DFT results

With DFT (r2SCAN), we obtain for zirconium aluminum silicide (Zr3Al3Si4) [Cmmm] a density of 4.61 g/cm³, a cohesive energy of 5.23 eV/atom and a states at Fermi level of 0.18 per eV per atom.
With DFT (PBE), we obtain for a (001) slab of potassium molybdenum phosphide (KMo2P2) [I4/mmm] (same facet, different termination) a surface energy of 0.70 J/m2.
Calculations on Na2SnTeO6 [P6322] with DFT (r2SCAN) yield a volume of 13.4 Å³/atom. In experiments on Na2SnTeO6 (P21/c), the volume is 11.35 Å³/atom (diffraction).
Calculations on a (110) slab of barium silver germanide (BaAg2Ge2) [I4/mmm] with DFT (PBE) yield a surface energy of 0.68 J/m2.
Calculations on 10-nm-thick Ca-doped Ga17In19N36 with VASP (PBE+U) yield a level above the valence edge of 0.4944 eV, a barrier to electron capture of 0.246 eV and a log10 of the SRH lifetime of -6.73 s.
Calculations on M'-yttrium tantalate with DD-r2SCANH with spin-orbit coupling yield an excess of the least direct gap over the band gap by DD-r2SCANH of 0.42 eV.
With DD-r2SCANH with spin-orbit coupling, we obtain for CsSb2F7 [C2/c] an excess of the least direct gap over the band gap by DD-r2SCANH of 0.04 eV.
With DFT (r2SCAN), we obtain for a neutral silicon monovacancy in LiSi8BO18 [P1] (Si-rich) a formation energy of 12.20 eV.
With DFT (r2SCAN), we obtain for actinium copper carbide (AcCuC) [C2/m] a net magnetic moment of 0.00 μB/atom.
With DFT (r2SCAN), we obtain for the (0001) surface of Zr2Tl2C [P-3m1] a work function of 4.30 eV.
With DFT (r2SCAN), we obtain for a (100) slab of B20 RhSn a surface energy of 1.10 J/m2.
Calculations on Si: silicon with 1 Au, 2 C and 2 H added, and 2 Si removed, structure b269de with our DFT code (PBEsol) yield an energy from the start of -0.39 eV.